DFT (PBEsol) predicts that TiCoSi (P-62m) (+2% uniaxial strain along [1-100]) has a lattice constant a of 6.041 Å, a lattice constant c of 3.651 Å, a density of 5.893 g/cm³, a mean distance to the nearest neighbour of 2.392 Å, a shortest distance from Si to its first shell of neighbours of 2.309 Å and a longest distance from Si to its first shell of neighbours of 2.599 Å. SevenNet-0 (machine-learned potential) predicts that Ti2Ta2NbNi5 (P4/mmm) (remark: without LO-TO splitting) has a top optical phonon of 207 cm-1. DFT (r2SCAN) gives ScPb2NbO6 (Amm2) (biaxial ε∥ = -1%, (001) plane) a lattice constant a of 7.982 Å, a lattice constant b of 5.783 Å, a lattice constant c of 5.993 Å, a density of 7.782 g/cm³, a mean distance to the nearest neighbour of 2.031 Å and a shortest distance from O to its first shell of neighbours of 1.857 Å. As measured, SrCl2 (Fm-3m) has a refractive index of 1.65 (at 589 nm). As measured, SrCl2 (fluorite, Fm-3m) has an electronic permittivity of 2.72. DFT (PBEsol) gives strontium chloride (SrCl2) (I4_1/amd) a mean electronic relative permittivity of 2.435, a long-wavelength refractive index (mean over directions) of 1.560 and a birefringence (extraordinary less ordinary index) of 0.001. In experiments on RbAlO2 (Fd-3m), the volume is 15.47 Å³/atom (diffraction). LAK gives rubidium aluminate (RbAlO2) (Fd-3m) a volume of 16.2 Å³/atom. In experiments on YHg (Pm-3m), the volume is 24.92 Å³/atom (diffraction). DFT (PBEsol) predicts that YHg (Pm-3m) has a volume of 24.0 Å³/atom. mBJ gives GaAlBN3 (P3m1) (remark: doubtful) a hole mass (harmonic mean over directions) of 0.729 m_e. DFT (PBE) gives YScInN3 (P3m1) a lowest optical phonon at the zone centre (negative if imaginary) of 98.05 cm⁻¹. r²SCAN+rVV10 predicts that MnNBr (P-6m2) (remark: not the ground state) has a net moment of 1.33 μB/atom. r²SCAN+rVV10 predicts that CdSnO2 (P4mm) has a computed band gap of 0.59 eV. rev-vdW-DF2 gives Si3C2Sn (P3m1) (pressure: 2 GPa) a lattice constant a of 3.064 Å, a lattice constant c of 10.87 Å, a density of 4.264 g/cm³, a mean distance to the nearest neighbour of 2.020 Å, a shortest distance from C to its first shell of neighbours of 1.877 Å and a longest distance from C to its first shell of neighbours of 1.897 Å. DFT (r2SCAN) gives KSbP2 (Fd-3m) a density of states within about 0.2 eV of the Fermi level of 0.931 states/eV per atom. DFT (PBE) predicts that In3GaN4 (P3m1) ((0001)-plane biaxial strain: +2%, cell clamped out of plane) has an energy relative to the unstrained cell of 10.32 meV/atom and a mean in-plane stress, positive in tension of 5.476 GPa. In experiments on unstrained MnBi2Te4 (R-3m), the volume is 31.69 Å³/atom (diffraction). PET-OMat-S+D3(BJ) (machine-learned potential) gives MnBi2Te4 (R-3m) (uniaxial strain ε = +1.5% along [11-20]) (remark: not the ground state) a volume of 30.8 Å³/atom. EAM (force field) gives AgCuAl (P3m1) (pressure: 6 GPa) (remark: without LO-TO splitting) a top optical phonon of 283 cm-1. PET-OMat-S (machine-learned potential) predicts that MgZn5Bi4 (P-42m) has a lowest optical phonon at the zone centre (negative if imaginary) of -37.03 cm⁻¹.